Calculations on GdPdBi (F-43m, #216) with r2SCAN+rVV10 yield a bulk modulus of 88 GPa. Calculations on EuIr2Si2 (I4/mmm, #139) with rVV10 yield a volume of 17.6 Å³/atom. As measured, EuIr2Si2 (I4/mmm) has a volume of 16.78 Å³/atom (diffraction). Calculations on rutile NiF2 (P42/mnm) with r2SCAN meta-GGA yield an elastic constant C33 of 223 GPa, an elastic constant C44 of 44.4 GPa and an elastic constant C66 of 104 GPa. When it is measured, the C33 is 220.8 GPa (300 K, ultrasonic pulse superposition), the C44 is 46.5 GPa (300 K, ultrasonic pulse superposition) and the C66 is 99.4 GPa (300 K, ultrasonic pulse superposition). Calculations on CuSe3Br (Pmna) with optB86b-vdW yield a volume of 24.9 Å³/atom. Experimentally, CuSe3Br (Pmna) has a volume of 24.80 Å³/atom (diffraction). With RPBE, we obtain for KAsSe2 (Cc) a volume of 38.5 Å³/atom. Experimentally, KAsSe2 (P1) has a volume of 30.79 Å³/atom (diffraction). With rev-vdW-DF2, we obtain for K3NaSn3Se8 (P4/nbm) a calculated band gap of 1.29 eV. When K3NaSn3Se8 (tetragonal) is measured, the band gap is 2.2 eV. Calculations on half-Heusler TiPtSn with r2SCAN+rVV10 yield a lattice constant a of 6.169 Å. As measured, it has a = 6.16 Å (diffraction). Calculations on orthorhombic GdAlO3 with r2SCAN meta-GGA yield an isotropic shear modulus of 123 GPa, an isotropic Young's modulus of 307 GPa, an isotropic Poisson's ratio of 0.249, an elastic constant C11 of 306 GPa, an elastic constant C12 of 125 GPa and an elastic constant C13 of 122 GPa. Experiment gives it a shear modulus of 120 GPa (perovskite, isotropic aggregate). With LAK, we obtain for cyclohexasulfur (S) a longitudinal speed of sound of 3.24 km/s, a transverse speed of sound of 1.82 km/s and a Debye temperature of 197 K. As measured, S (orthorhombic, Fddd) has a Debye temperature of 165 K (0 to 10 K, calorimetric). With PBE+D3, we obtain for orthorhombic GeS (remark: D3 may have made this false) a calculated band gap of 1.23 eV. When it is measured, the band gap is 1.59 eV (single crystal, room-temperature absorption). With RPBE, we obtain for cubic perovskite KMgF3 a volume of 14.2 Å³/atom. Measurements on it find a volume of 12.70 Å³/atom (diffraction). With vdW-DF2, we obtain for NaYbP2S6 (P-1, #2) a lattice constant a of 7.109 Å, a lattice constant b of 7.289 Å, a lattice constant c of 9.481 Å, a cell angle α of 86.89 degrees, a cell angle β of 86.66 degrees and a cell angle γ of 88.01 degrees. Calculations on zinc-blende BeS with HSEsol yield a lattice constant a of 4.831 Å. Experiment gives BeS (F-43m) a = 4.865 Å (sphalerite, 298 K). Calculations on Na2ZnGe2S6 (Cc, #9) with B3LYP (remark: it relaxed far from the starting structure) yield a calculated band gap of 3.54 eV. In the lab, Na2ZnGe2S6 (Cc) shows a band gap of 3.25 eV. With OFR2, we obtain for Pb4Ga4GeS12 (P-421c, #114) a volume of 23.4 Å³/atom. In the lab, Pb4Ga4GeS12 (P-421c) shows a volume of 23.43 Å³/atom (293 K, diffraction). Calculations on hexagonal Laves phase YOs2 with r2SCANh yield a formation energy of -0.32 eV/atom. When it is measured, the formation enthalpy is -74.4 kJ/mol (powder, direct synthesis calorimetry at 1473 K). Calculations on Gd2CuO4 (I4/mmm) (on the r2SCAN structure) with r2SCAN with independent particles and r2SCAN's gap yield an electronic permittivity of 7.40. In experiments on it, the electronic permittivity is 5.9 (single crystal, in the basal plane, 300 K, infrared reflectance). Calculations on Ru2TiSi (Fm-3m) with r2SCAN meta-GGA yield a volume of 13.2 Å³/atom. Calculations on CuCd(SeO3)2 (P21/c, #14) with r2SCAN+U yield a formation energy of -1.05 eV/atom. Calculations on Cr2O3 (R-3c, #167) with r2SCAN+U (remark: in its own antiferromagnetic order) yield a net magnetic moment of 0.00 μB/atom. Calculations on K4Nb2S11 (Pca21, #29) with SCAN yield a calculated band gap of 1.66 eV. Calculations on MoSi2-type Hf2Cu (I4/mmm, #139) with DFT-LDA yield a lattice constant a of 3.107 Å and a lattice constant c of 10.853 Å. Experiment gives Hf2Cu (I4/mmm) a = 3.17, c = 11.133 Å (diffraction). With HSEsol, we obtain for BaTi5O11 (P21/c, #14) a formation energy of -3.33 eV/atom. With B3LYP, we obtain for brucite (Mg(OH)2) (remark: without LO-TO splitting) a highest zone-center phonon frequency of 3872 cm-1. As measured, it has a highest zone-centre phonon of 3697 cm⁻¹ (brucite, powder, FTIR). With r2SCAN0, we obtain for Cs3Cu2I5 (Pnma, #62) a calculated band gap of 4.78 eV. As measured, Cs3Cu2I5 (Pnma) has a band gap of 3.8 eV (single crystal). With rev-vdW-DF2, we obtain for Ni2Mo3O8 (P63mc, #186) a volume of 10.8 Å³/atom. Calculations on alpha-Bi2O3 (P21/c, #14) with HSE06 hybrid DFT yield a formation energy of -1.10 eV/atom. Measurements on it find a formation enthalpy of -1.21 eV/atom. Calculations on Ba2V2Te2O11 (P21/m, #11) with HSE06 hybrid DFT yield a formation energy of -2.21 eV/atom. Calculations on zircon-type TmPO4 with r2SCAN+D3 yield a bulk modulus of 169 GPa. In experiments on it, the bulk modulus is 144 GPa (zircon, 300 K, high-pressure XRD). With LAK, we obtain for AlB2-type CrB2 a net magnetic moment of 0.71 μB/atom. With DFT (PBE), we obtain for Eu2ZnGe2OS6 (P-421m, #113) (remark: in its own antiferromagnetic order) a net magnetic moment of 0.00 μB/atom. Calculations on B19 TiPt (Pmma, #51) with r2SCANh yield a volume of 15.4 Å³/atom. In experiments on TiPt (Pm-3m), the volume is 16.26 Å³/atom (diffraction).